In2AsP (P-4m2, tetragonal) / WC / calculated energy gap: 0.00 eV
RuWO5 (Amm2), +1.12% shear strain between [010] and [001] / AM05 / calculated energy gap: 0.00 eV
CaSrSn2O6 (P4/mmm, tetragonal), under an applied pressure of 3 GPa / PBE / calculated energy gap: 1.40 eV
HfSn3O8 (C222), -2.25% biaxial strain in the (001) plane / PBEsol / calculated energy gap: 2.52 eV
anti-K2NiF4-type Ca4Sb2O, -3% equibiaxial strain in (001), other strain components zero / PBE0@PBE / calculated energy gap: 2.23 eV
Cd2SSe, two-dimensional crystal / HSE03 / calculated energy gap: 0.90 eV
In3Te2S (P-3m1, trigonal) / WC / calculated energy gap: 0.00 eV
matlockite (PbFCl) (P4/nmm), -3% biaxial strain in the (100) plane / LDA / calculated energy gap: 3.07 eV; vs lab value: unstrained PbFCl (P4/nmm): band gap = 5.2 eV (single crystal, reflection spectroscopy)
KCuVN2 (P-4m2, tetragonal), -1.5% equibiaxial strain in (001), other strain components zero / LDA / calculated energy gap: 0.00 eV
KNbO3 (Pm-3m) / HSE03 / calculated energy gap: 2.50 eV
InS, two-dimensional crystal, with the lattice vectors of InSe / HSE06@PBE / calculated energy gap: 1.66 eV
TaNbO5 (Pmn21, orthorhombic) / HSE06@PBE / calculated energy gap: 3.93 eV
γ-GaSe, biaxial ε∥ = -0.75%, (0001) plane / rVV10 / calculated energy gap: 0.47 eV; vs lab value: unstrained GaSe (R3m): band gap = 2.1 eV (Photoluminescence)
HfPt2NiSi4 (Pm, monoclinic) / WC / calculated energy gap: 0.00 eV
LiHO (Pmc21, orthorhombic) / PBE / calculated energy gap: 4.58 eV
TiRhCoAl (P4mm, tetragonal) / LDA / calculated energy gap: 0.00 eV
W7Ru (P-4m2) / PBE / calculated energy gap: 0.00 eV
HfZrO4 (R-3m, rhombohedral), under an applied pressure of 6 GPa / PBEsol / calculated energy gap: 3.49 eV
RuPt2NiGe4 (Pm), -3% uniaxial strain along [010] / PBEsol / calculated energy gap: 0.00 eV
SnGeP2 (I-42d) / PBE / calculated energy gap: 0.00 eV
Ga2S2Se (Imm2, orthorhombic), biaxial ε∥ = -1.2%, (100) plane / HSE06@PBE / calculated energy gap: 1.41 eV
MgGeN2 (P3m1, trigonal), with the lattice vectors of MgSiN2 / HSE06 / calculated energy gap: 1.95 eV; vs lab value: MgGeN2 (Pna21): band gap = 4.28 eV (film, optical transmittance)
Ga3AlN4 (Pm, monoclinic) / GW (G0W0@PBE) / calculated energy gap: 3.68 eV; vs lab value: Al0.25Ga0.75N (alloy, amorphous): optical gap = 4.1 eV (film, from transmission cutoff near 300 nm, UV-visible transmission)
BeAg4O6 (R-3m, rhombohedral) / rSCAN (remark: doubtful: so small a gap may close between the k-points) / calculated energy gap: 0.07 eV